tetragonal BaGe2In4Si (P4/mmm) | HSE | calculated VBM–CBM gap: 0.0 eV
Ba2CuAuO4 (P4/mmm) | LAK | magnetic moment: 0.0 μB per atom
cubic Mg3OSn (Pm-3m) | r²SCAN | lowest optical phonon frequency at Γ (imaginary shown as negative): 160.2 cm-1
NbWTiC3 (P3m1) | HISS+SOC | mean density of states in a window of roughly ±0.2 eV centred on EF: 0.290 states/eV per atom
orthorhombic Al2Ga3InSb6 (Pmm2) | LDA | atomic volume: 29 Å³ per atom
tetragonal Ca2CsRbSb2 (P4mm) | MS0 | heat of formation: -0.9 eV per atom
rhombohedral Al4In3P7 (R3m) | vdW-DF-C09 (remark: doubtful: it includes the strain energy of another functional's geometry) | heat of formation: -0.4 eV per atom
orthorhombic MgO2Zn (Cmmm), +1% biaxial strain in the (001) plane, other dimensions held | HSE | calculated direct band gap: 3.737 eV; vs measured: MgO2Zn (alloy, P63mc): band gap 4.5 eV (film)
tetragonal Ag2GaInSe4 (I-4) | GGA-PBEsol (remark: without LO-TO splitting) | highest-frequency Γ mode without LO–TO splitting: 232 cm-1
Sc3YAl8 (P3m1) | GGA-PBEsol | mean density of states in a window of roughly ±0.4 eV centred on EF: 0.596 states/eV per atom | Voigt–Reuss–Hill shear modulus: 66.42 GPa | Young's modulus (Voigt–Reuss–Hill average): 159.7 GPa | elastic constant C11: 184.8 GPa | elastic constant C12: 42.45 GPa | elastic constant C13: 47.72 GPa
AlB3P2Sb2 (Cmm2) | LDA | mean density of states in a window of roughly ±0.2 eV centred on EF: 0.044 states/eV per atom
tetragonal FePt (P4/nmm) | HSE (remark: doubtful: it relaxed to a cell whose proportions differ from the given one's by over 8%) | heat of formation: -0.4 eV per atom; vs measured: FePt (P4/mmm): formation enthalpy -45.9 kJ/mol (give or take 0.02)
LuCoIrGe2 (I-4m2), +0.75% biaxial strain in the (001) plane | PET-OMat-S (machine-learned potential) (remark: without LO-TO splitting) | highest-frequency Γ mode without LO–TO splitting: 293 cm-1
trigonal SeTeZn2 (P3m1) | Stillinger-Weber (force field) | atomic volume: 26 Å³ per atom
rhombohedral BeS4Zn3 (R3m) | HSE | calculated direct band gap: 3.832 eV
InAlP2 (P3m1), -2.25% uniaxial strain along [0001] | PBEsol on HSE06 bands with spin–orbit coupling | orientation-averaged electron mobility at 300 K: 105.8 cm2/V·s | longitudinal electron mobility (parallel to stress, 300 K): 36.60 cm2/V·s | mean transverse electron mobility (⊥ to the loading axis, 300 K): 140.4 cm2/V·s | direction-averaged hole drift mobility at 300 K: 139.6 cm2/V·s | μh along the stress axis at 300 K: 84.25 cm2/V·s | mean hole mobility transverse to the applied stress at 300 K: 167.2 cm2/V·s; vs measured: Al0.5In0.5P (alloy, F-43m): electron mobility 400 cm²/(V s) (1e+17 carriers per cm³, 300 K, n-type, Se-doped)